{"formula": "MnZnTe2", "sg": "R-3m", "case": "+0.8% uniaxial strain along [0001]", "xc": "CHGNet 0.3.0 (machine-learned potential)", "volume [Å³ per atom]": 24.5}
{"formula": "sodium bismuth disulfide", "sg": "P4/mmm, tetragonal", "case": "pressure: 2 GPa", "xc": "PBEsol", "volume [Å³ per atom]": 21.7}
{"formula": "Pb4SSe3", "sg": "P4/mmm, tetragonal", "xc": "PET-MAD-S 1.6 (machine-learned potential)", "volume [Å³ per atom]": 28.9}
{"formula": "W6Mo", "sg": "Fmmm, orthorhombic", "case": "+0.75% strain applied along the [010] axis", "xc": "PET-OMat-S (machine-learned potential)", "volume [Å³ per atom]": 16.2}
{"formula": "BiSbSe3", "sg": "C2/m, monoclinic", "xc": "rVV10", "volume [Å³ per atom]": 29.2}
{"formula": "cubic perovskite yttrium monoaluminate", "case": "pressure: 2.5 GPa", "xc": "PBEsol", "volume [Å³ per atom]": 9.9, "experimental value": "YAlO3 (P63/mmc) at ambient pressure: volume = 12.34 Å³/atom (diffraction)"}
{"formula": "CoCu2", "sg": "I4/mmm, tetragonal", "case": "-1% equibiaxial strain in (110)", "xc": "MEAM (force field)", "volume [Å³ per atom]": 11.6}
{"formula": "fluorite-type niobium dihydride", "xc": "PBEsol", "volume [Å³ per atom]": 7.7, "experimental value": "volume = 7.92 Å³/atom (diffraction)"}
{"formula": "GaAl2As2P", "sg": "Cm, monoclinic", "case": "+1.2% strain applied along the [100] axis", "xc": "GFN1-xTB (tight binding)", "volume [Å³ per atom]": 22.2}
{"formula": "PtPdSi2", "sg": "Pmn2_1, orthorhombic", "case": "+0.8% strain applied along the [100] axis", "xc": "PBEsol", "volume [Å³ per atom]": 14.7}
{"formula": "ErNbMo4", "sg": "F-43m", "case": "-1% uniaxial strain along [110]", "xc": "PBEsol", "volume [Å³ per atom]": 17.7}
{"formula": "rock-salt PbTe", "sg": "Fm-3m", "xc": "PBEsol", "volume [Å³ per atom]": 33.4, "experimental value": "volume = 33.61 Å³/atom (298 K, diffraction)"}
{"formula": "AgInSTe", "sg": "Cc, monoclinic", "case": "P1-ordered, unlike-pair fraction 67%", "xc": "MACE-MPA-0+D3(BJ) (machine-learned potential)", "volume [Å³ per atom]": 28.5}
{"formula": "K2HgO2", "sg": "I4/mmm", "xc": "MACE-MPA-0 (machine-learned potential)", "volume [Å³ per atom]": 22.7, "experimental value": "volume = 21.42 Å³/atom (diffraction)"}
{"formula": "Ag6GaSn", "sg": "Pmm2, orthorhombic", "case": "+3% equibiaxial strain in (001)", "xc": "PET-MAD-S 1.6 (machine-learned potential)", "volume [Å³ per atom]": 18.3}
{"formula": "MnFe2Ni", "sg": "P4/mmm, tetragonal", "case": "+2% strain applied along the [001] axis", "xc": "MEAM (force field)", "volume [Å³ per atom]": 11.8}
{"formula": "SbTaO4", "sg": "I-4m2, tetragonal", "xc": "PBEsol", "volume [Å³ per atom]": 14.9, "experimental value": "SbTaO4 (Pnna): volume = 13.37 Å³/atom (diffraction)"}
{"formula": "TiCoNi2Al2", "sg": "Amm2", "xc": "MACE-MPA-0 (machine-learned potential)", "volume [Å³ per atom]": 12.6}
{"formula": "Ba2ScTaO6", "sg": "P4/mmm, tetragonal", "xc": "rSCAN", "volume [Å³ per atom]": 14.0}
{"formula": "manganese monosulfide", "sg": "R-3m, rhombohedral", "xc": "PBE+rVV10L+U", "volume [Å³ per atom]": 17.9, "experimental value": "MnS (F-43m): volume = 21.95 Å³/atom (diffraction)"}
{"formula": "bcc elemental lead", "xc": "PBE", "volume [Å³ per atom]": 31.9, "experimental value": "Pb (Fm-3m): volume = 30.32 Å³/atom (diffraction)"}
{"formula": "IrCo6", "sg": "Cmcm", "xc": "PET-OMat-S (machine-learned potential)", "volume [Å³ per atom]": 12.3}
{"formula": "Mo2SSe3", "sg": "P3m1, trigonal", "xc": "PET-OMAD-S+D3(BJ) (machine-learned potential)", "volume [Å³ per atom]": 18.0}
{"formula": "In4Al2As5Sb", "sg": "Cm, monoclinic", "case": "+1% equibiaxial strain in (100)", "xc": "PBEsol", "volume [Å³ per atom]": 27.5}
{"formula": "FeCo2Pt", "sg": "Fm-3m, cubic", "xc": "PET-OMat-S (machine-learned potential)", "volume [Å³ per atom]": 12.6}
{"formula": "WMoSe2Te2", "sg": "P-6m2, hexagonal", "case": "+0.75% strain applied along the [1-100] axis", "xc": "rVV10", "volume [Å³ per atom]": 24.0}
{"formula": "NbW5", "sg": "Cmmm, orthorhombic", "case": "pressure: 3 GPa", "xc": "PET-MAD-S 1.6 (machine-learned potential)", "volume [Å³ per atom]": 16.0}
{"formula": "In4PSb3", "sg": "Cm", "xc": "PET-OMAD-S+D3(BJ) (machine-learned potential)", "volume [Å³ per atom]": 30.9}
{"formula": "CuAl2-type Zr2Ni", "xc": "r2SCAN", "volume [Å³ per atom]": 18.3, "experimental value": "volume = 18.32 Å³/atom (diffraction)"}
{"formula": "ZrMoTi2Si4", "sg": "Pmmm, orthorhombic", "xc": "PBE", "volume [Å³ per atom]": 15.6}
{"formula": "C54-titanium disilicide", "case": "+0.5% equibiaxial strain in (001)", "xc": "PBE", "volume [Å³ per atom]": 14.3, "experimental value": "unstrained TiSi2 (Fddd): volume = 14.14 Å³/atom (diffraction)"}
{"formula": "SnMoSe4", "sg": "P-3m1", "case": "at 1 GPa", "xc": "PBE+D3(BJ)", "volume [Å³ per atom]": 21.6}